DFT results

Crystal; Space group; Case; Theory; Remark; Computed electronic band gap [eV]; measured
ordered Mg0.5Cd0.25Zn0.25O; Pm; +2% equibiaxial strain in (001), other strain components zero; PBE0@PBE; -; 3.4; -
zirconium nitride fluoride; F-43m; uniaxial [001] strain of +0.5%; GLLB-SC; -; 5.9; -
Ba2ZrPbO6; P4/mmm; uniaxial [001] strain of -3%; PW91; -; 0.2; -
cubic SrSnO3; Pm-3m; -; GLLB-SC; -; 3.6; SrSnO3 (Pnma): optical gap = 3.88 eV (298 K, direct allowed transition, undoped, UV-visible absorption)
Sc3AlN4; C2/m; -; r2SCANh; -; 1.3; -
BiSbS2I2; Pmn21; +1% uniaxial strain along [100]; GW (G0W0 from PBE); -; 2.2; -
ordered VW0.5Mo0.5S4; P-6m2; -0.75% biaxial strain parallel to (0001); RPBE; -; 0.0; -
Sr2HfSnO6; P4/mmm; under 16 GPa; HSE06@PBE; -; 5.2; -
beta-bismuth monoiodide; -; -; HSE06@PBE; -; 1.0; band gap = 0.14 eV (ARPES on cleaved)
SnO2; Fd-3m; -; DFT-LDA; -; 1.7; SnO2 (rutile, P42/mnm): band gap = 3.7 eV (0 K)
Cu2CdSnO4; C2/m; +1.5% equibiaxial strain in (001), other strain components zero; PBE+U+D3(BJ); -; 0.0; -
HfWO4; I-4m2; -; HSEsol; -; 0.0; -
3C-silicon carbide; -; -; PBE0; -; 3.0; band gap = 2.2 eV (β (cubic, diamond-type))
ordered In0.5Ga0.25Al0.25Sb; Pmm2; +3% strain along [010], no Poisson relaxation; PBE+D3; -; 0.0; -
VWSe4; P-6m2; -; r2SCAN meta-GGA; doubtful: so small a gap may close between the k-points; 0.1; -
MgGe2PbO5; P3m1; -; rVV10; doubtful: the gap is so narrow that the bands may be crossed or inverted; 0.0; -